Compound  Space group  Case  Functional  Remark  Result  measured
Hf₄ZrSnN₈  Amm2, orthorhombic  uniaxial [010] strain of -1.2%  TASK  -  theoretical band gap 0.74 eV  -
TbMnSb₂  P4/nmm, tetragonal  -1.2% equibiaxial strain in (001)  DFT (PBEsol)  -  density of states within about 0.2 eV of the Fermi level 2.312 states/eV per atom; spin polarisation near the Fermi level -61.86 %; largest spin moment on one atom 5.810 μB; energy relative to the unstrained cell 2.887 meV/atom; mean in-plane stress, positive in tension -1.739 GPa  -
Ba₃Ag₂Bi₄  C2/m, monoclinic  -  PET-MAD-S 1.6 (machine-learned potential)  -  shear modulus (Hill average) 14.10 GPa; Young's modulus (Hill average) 37.21 GPa; Poisson's ratio (Hill average) 0.319; longitudinal speed of sound in a polycrystal 2.651 km/s; transverse speed of sound in a polycrystal 1.366 km/s; elastic Debye temperature 138.3 K  -
C₂₄H₁₆  P2₁, monoclinic  -  rVV10  -  lattice constant a 6.123 Å; lattice constant b 7.155 Å; lattice constant c 16.68 Å; density 1.390 g/cm³; mean distance to the nearest neighbour 1.152 Å; β of the conventional cell 95.79 °  a = 6.157, b = 7.252, c = 16.757 Å (single crystal, single-crystal X-ray diffraction, on the paper's own axes)
TiMoPd4  C2/m  -  DFT (PBEsol)  -  density of states within about 0.2 eV of the Fermi level 0.694 states/eV per atom; shear modulus (Hill average) 92.60 GPa; Young's modulus (Hill average) 243.9 GPa; Poisson's ratio (Hill average) 0.317; longitudinal speed of sound in a polycrystal 5.651 km/s; transverse speed of sound in a polycrystal 2.926 km/s  -
ZnCdTaN₃  Cm, monoclinic  -  DFT (PBEsol)  -  volume 13.8 Å³ per atom  -
Au₇Co  Fm-3m, cubic  keeping the Ir₇Co lattice  LDA (VWN)  -  density of states within about 0.2 eV of the Fermi level 0.789 states/eV per atom; spin polarisation near the Fermi level -59.13 %; largest spin moment on one atom 1.094 μB  -
D019 Ni₃In  -  +4.5% equibiaxial strain in (0001)  MS-B86bl  -  net moment 0.23 μB per atom  -
Li2Ga2Se3Te  C2  on the lattice of Li2Ga2S3Te  RS-DDH  -  theoretical band gap 3.13 eV  -
Mn₂AgSnS₄  I-42m, tetragonal  -  DFT-LDA  -  density of states within about 0.2 eV of the Fermi level 0.543 states/eV per atom; largest spin moment on one atom 3.557 μB  -
ordered BaIn₂.₅Al₁.₅  P-4m2, tetragonal  +1.5% equibiaxial strain in (001)  r2SCAN meta-GGA  doubtful  density of states within about 0.2 eV of the Fermi level 0.325 states/eV per atom  -
alpha-nickel(II) molybdate  -  -  r2SCAN meta-GGA  doubtful  mean electron mass 2.07 electron masses  -
Al4NP2As  Pmm2  -  SevenNet-l3i5 (machine-learned potential)  -  volume 18.0 Å³ per atom  -
TiTaCr  Imma  -  DFT (PBEsol)  -  bulk modulus 196 GPa  -
Pb₅GeO₈  P-1, triclinic  ε_biax = +2% in the (001) plane, all other strains zero  rev-vdW-DF2  doubtful  hole mass (harmonic mean over directions) 2.246 m_e  -
Pd₆CoAl₂  Fmmm, orthorhombic  -  r2SCAN meta-GGA  not the ground state  energy of formation -0.56 eV per atom  -
TmCuGe  P6₃mc, hexagonal  uniaxial [11-20] strain of +2.4%  GAM  -  density of states within about 0.2 eV of the Fermi level 5.549 states/eV per atom; spin polarisation near the Fermi level -89.33 %; largest spin moment on one atom 1.246 μB  -
Fe₄Co₃  I4/mmm, tetragonal  -  PBEsol+DMFT  -  largest lasting moment of a d shell in the paramagnet 2.272 μB; largest instantaneous moment of a d shell 2.591 μB  -
LaPtAuAl₂  P4/nmm, tetragonal  -  DFT (PBEsol)  -  density 9.837 g/cm³; mean distance to the nearest neighbour 2.676 Å; lattice constant a 4.370 Å; lattice constant c 10.34 Å; mean distance from the Al site to its first shell of neighbours 2.559 Å  -
NaB6C  Amm2  +3% biaxial strain in the (001) plane  r2SCAN meta-GGA  -  theoretical smallest direct gap 1.580 eV  -
Y₄BiSb₃  Cmmm, orthorhombic  -  HSE06 hybrid DFT  -  density of states within about 0.2 eV of the Fermi level 0.089 states/eV per atom  -
Au₄In₃Sn₃Sb₂  R3m, rhombohedral  -0.5% equibiaxial strain in (0001)  DFT (PBEsol)  -  density of states within about 0.4 eV of the Fermi level 0.429 states/eV per atom; energy relative to the unstrained cell 0.100 meV/atom; mean in-plane stress, positive in tension -0.226 GPa  -
gamma-tellurium(IV) oxide  -  shear strain of +6.75% between the [010] and [100] directions  optB88-vdW  -  hole mass (harmonic mean over directions) 3.776 m_e  -
Ti₄GaC₂O  P-6m2, hexagonal  -  HISS  -  theoretical band gap 0.00 eV  -
BeAu₂F₄  I-42m, tetragonal  -  DFT (PBEsol)  -  volume 14.4 Å³ per atom  -
MgZrSc₅Sn  Amm2, orthorhombic  -  r²SCAN+rVV10  -  theoretical band gap 0.00 eV  -
InS (indium(II) sulfide)  I4/mmm, tetragonal  at 1.5 gigapascals  WC  -  density of states within about 0.2 eV of the Fermi level 0.038 states/eV per atom  -
ordered Cd₀.₇₅Zn₀.₂₅S  P-43m, cubic  -  DFT-LDA  -  mean electron mass 0.11 electron masses  -
BaTaP2  R-3m  -  HSE06 hybrid DFT  -  elastic constant C13 65.50 GPa; elastic constant C33 183.1 GPa; elastic constant C44 82.05 GPa; Poisson's ratio (Hill average) 0.252; longitudinal speed of sound in a polycrystal 4.814 km/s; transverse speed of sound in a polycrystal 2.771 km/s  -
Cd₄Se₂STe  P1, triclinic  P1 ordered phase, 60% dissimilar pairs  r2SCAN meta-GGA  -  density 5.405 g/cm³; mean distance to the nearest neighbour 2.627 Å; lattice constant a 8.357 Å; lattice constant b 8.358 Å; lattice constant c 8.739 Å  -
MgMo₅Te₈  F-43m, cubic  -  r2SCAN meta-GGA  doubtful: the gap is so narrow that the bands may be inverted  hole mass (harmonic mean over directions) 1.367 m_e  -
Pb₃SnSeTe₂S  Pmm2, orthorhombic  -0.8% equibiaxial strain in (001)  r2SCAN meta-GGA  doubtful: the cell may not be fully relaxed  volume 30.6 Å³ per atom  -